With LDA, we obtain for Li1 Nb1 O6 Rb1 Ta1 in R3m a theoretical E_g^dir of 2.390 eV. Experiment gives In2S3 (β, I41/amd) a smallest direct gap of 2.0 eV (300 K, optical). With GW (G0W0 from PBEsol), we obtain for corundum-type indium sulfide a theoretical E_g^dir of 1.378 eV. Calculations on Ga2 La1 O6 Y1 in I4̄2m with HSE06@PBE yield a theoretical E_g^dir of 5.495 eV. Calculations on Hf2PtNiSn2 in R3m (+1.5% biaxial strain in the (0001) plane) with MS2 yield a theoretical E_g^dir of 1.119 eV. Calculations on Mg2 O4 Sn1 Zn1 in I4mm (P = 4 GPa) with PBE yield a theoretical E_g^dir of 2.418 eV. With GLLB-SC, we obtain for K2NiF4-type Sr₂ZrO₄ (uniaxial [001] strain of -1.6%) a theoretical E_g^dir of 6.137 eV. Calculations on Al4 Ga1 N6 Y1 in Cm (+1.5% isotropic strain within the (100) plane) with GLLB-SC yield a theoretical E_g^dir of 4.595 eV. Calculations on Ge2 Si1 in P3m1 with HSE06 yield a theoretical E_g^dir of 1.213 eV. Measurements on Mg0.25Zn0.75O (alloy, wurtzite, P63mc) find a band gap of 3.8 eV (film, 300 K, optical absorption). With SCAN, we obtain for MgZn3O4 in Pmm2 (+1.5% biaxial strain in the (001) plane) a theoretical E_g^dir of 1.681 eV. Measurements on unstrained HfSe2 (1T, P-3m1) find a smallest direct gap of 2.02 eV (reflectivity). With GW (G0W0 from PBE), we obtain for 1T-hafnium diselenide in P3̄m1 (-0.5% isotropic strain within the (0001) plane) a theoretical E_g^dir of 2.000 eV. Calculations on ordered MoS₀.₂₅Se₁.₇₅ in Cm (P = 2 GPa) with vdW-DF yield a theoretical E_g^dir of 1.156 eV. As measured, PbSe (rocksalt, Fm-3m) has a smallest direct gap of 0.29 eV (300 K, direct). Calculations on PbSe (lead selenide) in Cmcm with HSEsol yield a theoretical E_g^dir of 1.224 eV.